orthorhombic AgTa (Cmmm) / DFT-PBE / volume 17.8 Å³ per atom
rhombohedral CrTi2Hf2C5 (R-3m), biaxially strained by +2% in the (0001) plane / DFT-PBEsol / volume 10.7 Å³ per atom
orthorhombic Fe2Co (Fmmm) / DFT-PBE / volume 11.5 Å³ per atom
triclinic V8KO13 (P1) / PBE+U / volume 11.7 Å³ per atom
A-type Y2O3 / DFT (r2SCAN) / volume 13.5 Å³ per atom [observed: Y2O3 (Ia-3): volume = 14.91 Å³/atom (diffraction)]
monoclinic Co2CdO3 (C2/m) / PET-OMat-S (machine-learned potential) (remark: doubtful) / volume 11.1 Å³ per atom
hexagonal Co6La2Ge3 (P-62m) / DFT-PBE / volume 16.7 Å³ per atom
AlNbO4 (Cmmm), +2% uniaxial strain along [001] / DFT (r2SCAN) / volume 10.5 Å³ per atom
tetragonal ZnSe (P4/nmm) / PET-MAD-S 1.6+D3(BJ) (machine-learned potential) / volume 22.1 Å³ per atom [observed: ZnSe (F-43m): volume = 22.76 Å³/atom (diffraction)]
rhombohedral Co7Mo3Nb2Al (R3m) / MACE-MPA-0 (machine-learned potential) / volume 12.8 Å³ per atom
monoclinic BiSe2 (C2/m) / PET-OMAD-S+D3(BJ) (machine-learned potential) / volume 24.9 Å³ per atom
FeNi2TeO6 (R3), -1% biaxial strain in the (0001) plane / PET-OMat-S (machine-learned potential) (remark: not the ground state) / volume 10.9 Å³ per atom